First-principles data

Sc3Ni2Cd in P4/mmm | BLYP | average volume per atom 18 Å^3/atom
Cu2B2STeSe2 in C2 | r²SCAN | average volume per atom 17 Å^3/atom
Sr2RuH6 in Fm-3m | GGA-PBEsol | average volume per atom 12 Å^3/atom [experiment: volume 12.19 Å³/atom (diffraction)]
AgAlTe2 (silver aluminum telluride) in P42/m | HSE | average volume per atom 39 Å^3/atom [experiment: AgAlTe2 (I-42d): volume 29.31 Å³/atom (diffraction)]
Zr4AuCu in I422 | GGA-PBEsol | average volume per atom 20 Å^3/atom
Ag3TaSSe3 in R3m | GGA-PBEsol | average volume per atom 28 Å^3/atom
LaSi4Ge in Cm | GGA-PBEsol | average volume per atom 19 Å^3/atom
Ca2SeH2 in I4/mmm | r2SCAN-L | average volume per atom 17 Å^3/atom
Ti3Ga in Pm-3n | GGA-PBEsol | average volume per atom 16 Å^3/atom [experiment: Ti3Ga (P63/mmc): volume 16.54 Å³/atom (diffraction)]
Hf2PdSi2 in Immm, external pressure of 3 GPa | HSEsol | average volume per atom 16 Å^3/atom
NbNi2 in P6/mmm, at 12 GPa | PET-OMAD-S (machine-learned potential) | average volume per atom 12 Å^3/atom
CaB2S4 in Cccm | GGA-PBEsol | average volume per atom 17 Å^3/atom